Compound & Space group & System & Theory & Remark & Result & experimental value \\
\hline
MgIn2S4 & Fd-3m & (210) surface & r2SCAN & - & surface energy per unit area 0.58 J/m^2 & - \\
tetragonal CsCuGeSe$_{3}$ & P4cc, tetragonal & (210) face & r2SCAN & perhaps lowered by a distortion & surface energy per unit area 0.20 J/m^2 & - \\
tetragonal Y$_{2}$RhIrTe$_{2}$ & I$\bar{4}$2d, tetragonal & (100) face & r2SCAN+rVV10 & - & surface energy per unit area 1.30 J/m^2 & - \\
orthorhombic CmTiMoO$_{6}$ & Pna2$_{1}$, orthorhombic & - & r2SCAN+U & - & minimum optical phonon frequency at q = 0 60 cm-1 & - \\
BaW6Te6 & P-6 & (11-20) surface & r2SCAN+rVV10 & - & surface energy per unit area 0.39 J/m^2 & - \\
tetragonal Sm$_{8}$Si$_{4}$O$_{14}$Te$_{5}$Se & I4$_{1}$/amd, tetragonal & - & the Hubbard-I limit (on PBEsol, with multiplets scaled to measurement) & - & f-ion valence in the Hubbard-I approximation 3; energy cost of promoting an electron from the occupied bands into the f states within Hubbard-I 2.2 eV & - \\
Ca2Y2TeSe3 & I4/mmm & - & r2SCAN & - & transparency bandwidth above the lowest plasmon energy 0.00 eV; width of the photon-energy interval showing hyperbolic behaviour 0.00 eV; chroma C* 32; lightness in CIE L*a*b* colour space 31; redness (a*) 28; color coordinate b* -14 & - \\
rhombohedral Hf$_{2}$CN & R$\bar{3}$m, rhombohedral & - & r2SCAN & - & calculated band gap E$_{g}$ 0.00 eV & - \\
rhombohedral FeCrO$_{2}$(OH)$_{2}$ & R3m, rhombohedral & (10$\bar{1}$4) face & r2SCAN+rVV10 & may be polar & surface energy per unit area 1.11 J/m^2 & - \\
orthorhombic KGaO$_{2}$ & Pna2$_{1}$, orthorhombic & - & r2SCAN, for one domain at 0 K & - & magnitude of the longitudinal piezoelectric coefficient d$_{33}$ along c 9.3 pC/N & - \\
Sc4RuGa3 & P4/mmm & - & r2SCAN & - & density ρ 5.62 g/cm³; energy relative to competing phases 11 meV atom⁻¹; atomisation energy per atom 4.55 eV atom⁻¹; total DOS at the Fermi energy 0.35 per eV per atom & - \\
MoReSi2 & P-6m2 & - & a learned potential, quasi-harmonic to first order, on a structure that the potential relaxed and DFT didn't & - & α$_{c}$ (300 K, MLIP) 8.4 10⁻⁶/K & - \\
monoclinic NiNb$_{8}$PTe$_{8}$ & C2/m, monoclinic & - & r2SCAN+rVV10, from the Fermi surface & - & average unscreened plasma frequency 1.46 eV & - \\
ZnO & F-43m & temperature: 300 & HSE06 & - & HSE06 lattice thermal conductivity κ$_{lat}$ in the c direction at 300 K from the phonon Boltzmann equation 59.68 W/(m K) & ZnO (P63mc): thermal conductivity 54 W/(m K) (single crystal, along c, 300 K) \\
rhombohedral Cs$_{2}$NaPd$_{3}$IrTe$_{6}$ & R$\bar{3}$m, rhombohedral & - & r2SCAN+rVV10 & - & bulk elastic modulus 35 GPa & - \\
ErFe2B2C & I4/mmm & - & r2SCAN & - & bulk elastic modulus 143 GPa & - \\